According to SG4, the (110) surface of CaLa3Pt2 (Pmc21) (8.6 Å film) has an E_vac − E_F of 2.49 eV.
At the r²SCAN level, SnPdAuAg (F-43m) shows a ΔH_f of -0.19 eV/atom.
Experimentally, bulk CoPS (pyrite-type derivative, tetragonal) has a band gap of 0.4 eV (298 K). At the HISS level, CoPS(110) (P2₁/c) (11.3 Å thick) shows a theoretical band gap of 0.56 eV.
At the HSE06 level, AlWNbC (P-3m1) shows a density of electronic states g(E) within roughly 0.4 eV on either side of the Fermi level of 0.322 states/eV per atom.
According to PBEsol+DMFT, ZnCo₄(110) (I4/m) (3.9 Å thick) has a maximum long-time d-shell magnetic moment in the paramagnetic phase of 1.457 μ_B, a maximum instantaneous local moment of a d shell of 1.788 μ_B and a mass enhancement m*/m of 4.281.
According to HSE06, CrWNb₂C₂(110) (P4mm) (6.7 Å thick) has a density of electronic states g(E) within roughly 0.2 eV on either side of the Fermi level of 0.266 states/eV per atom.
Experiment gives TaIr (Pmma) a = 13.661, b = 2.83, c = 4.803 Å (diffraction, on the paper's own axes). At the r²SCAN level, TaIr (Pmma) shows an a-axis length of 13.78 Å, a cell length b of 2.862 Å and a cell parameter along the c axis of 4.825 Å.
At the PET-OMat-S (machine-learned potential) level, Cu₂GdGe₂(100) (I4/mmm) (6.0 Å thick) shows a surface energy γ of 1.52 J/m2.
Experiment gives PbNiF6 (R-3) a volume of 13.71 Å³/atom (diffraction). According to SevenNet-0 (machine-learned potential), PbNiF₆ (R-3) (remark: doubtful: it relaxed to a cell whose proportions differ from the given one's by over 8%) has a volume of 15.7 Å³ per atom.
According to optPBE-vdW, an Os-on-Fe substitution in FeScSi (P4/nmm) (1/8 substitution) has a density of electronic states g(E) within roughly 0.4 eV on either side of the Fermi level of 0.766 states/eV per atom.
At the r²SCAN level, a Cd-on-Fe substitution (next to 8 Fe) in gupeiite (Fe₃Si) (1/24 substitution) shows an a-axis length of 5.676 Å, an average distance from the dopant site to its 8 nearest neighbors of 2.498 Å and a ΔV/V (per-atom volumes) of 2.946 %.
At the LDA level, SrPdIn4 (Cmcm) shows a density of electronic states g(E) within roughly 0.4 eV on either side of the Fermi level of 0.368 states/eV per atom.